Simulation summary

At the LDA level, Mg1 Mn2 S4 in No. 227 (-1.5% strain applied along the [110] axis) shows a cell volume per atom of 16.5 A^3/atom.

According to PBEsol, C2 Mo1 in No. 180 has a cell volume per atom of 8.5 A^3/atom.

At the PBEsol level, niobium indium carbide MAX phase in No. 194 ((11-20)-plane biaxial strain: -0.75%) shows a cell volume per atom of 15.3 A^3/atom.

According to PBE, hexagonal niobium diboride (P = 2.5 GPa) has a cell volume per atom of 9.2 A^3/atom.

According to MACE-MPA-0 (machine-learned potential), brownmillerite Sr2In2O5 has a cell volume per atom of 16.2 A^3/atom. Experiment gives it a volume of 15.46 Å³/atom (diffraction).

According to PET-OMat-S (machine-learned potential), Ag1 K5 S3 in No. 189 ((0001)-plane biaxial strain: +1.5%) has a cell volume per atom of 34.9 A^3/atom.

At the PBEsol level, Co1 Fe1 Mn1 in No. 107 (remark: doubtful) shows a cell volume per atom of 10.2 A^3/atom.

At the PBEsol level, Al5 Nb3 in No. 47 ((001)-plane biaxial strain: +1.5%) shows a cell volume per atom of 16.3 A^3/atom.

According to PBE, K3Au3Sb2 in R-3m has a cell volume per atom of 31.9 A^3/atom. In experiments on it, the volume is 29.83 Å³/atom (diffraction).

According to MACE-MPA-0 (machine-learned potential), orthorhombic tridymite (SiO2) in C2221 has a cell volume per atom of 15.8 A^3/atom. In experiments on it, the volume is 15.08 Å³/atom (diffraction).

At the GFN1-xTB (tight binding) level, C in Fd-3m (-1% biaxial strain in the (001) plane) shows a cell volume per atom of 5.5 A^3/atom. In experiments on unstrained C (Fd-3m), the volume is 5.67 Å³/atom (diffraction).

At the LDA+U level, Cd1 Mo1 O6 Si1 in No. 149 shows a cell volume per atom of 10.9 A^3/atom.

According to PBEsol, Co3 Ta1 Ti2 in No. 8 (-1.6% strain applied along the [001] axis) has a cell volume per atom of 13.1 A^3/atom.

At the GFN1-xTB (tight binding) level, As1 In4 P2 Sb1 in No. 115 (P = 6 GPa) shows a cell volume per atom of 26.4 A^3/atom.

At the r2SCAN level, Ge3Hf3N8 in P-6 shows a cell volume per atom of 14.6 A^3/atom.

At the SevenNet-l3i5+D3(BJ) (machine-learned potential) level, LuLiH2F2 in R3m shows a cell volume per atom of 12.9 A^3/atom.

According to PBEsol, TiO2 in P3121 has a cell volume per atom of 19.7 A^3/atom. Experiment gives TiO2 (P42/mnm) a volume of 10.40 Å³/atom (diffraction).

According to MACE-MPA-0 (machine-learned potential), Hg2CuTi-type Ti2CoSi ((001)-plane biaxial strain: -1%) has a cell volume per atom of 13.4 A^3/atom.

At the MACE-MPA-0+D3(BJ) (machine-learned potential) level, Ga1 N3 Sc1 Y1 in No. 44 ((001)-plane biaxial strain: +3%) shows a cell volume per atom of 12.3 A^3/atom.

At the PBEsol level, O6 Sc1 Tl1 Zr2 in No. 38 shows a cell volume per atom of 19.1 A^3/atom.

According to PET-OMat-S (machine-learned potential), L12 trinickel silicide ((111)-plane biaxial strain: +3.6%) has a cell volume per atom of 11.2 A^3/atom.

According to PBEsol, double perovskite La2CrFeO6 in No. 148 has a cell volume per atom of 11.6 A^3/atom.

According to PBE, Ruddlesden–Popper bilayer strontium ruthenate in No. 139 (-2.25% strain applied along the [110] axis) has a cell volume per atom of 13.3 A^3/atom. Measurements on unstrained Sr3Ru2O7 (I4/mmm) find a volume of 12.96 Å³/atom (diffraction).

According to r2SCAN, Al2 Cd1 Pd1 in No. 225 has a cell volume per atom of 16.2 A^3/atom.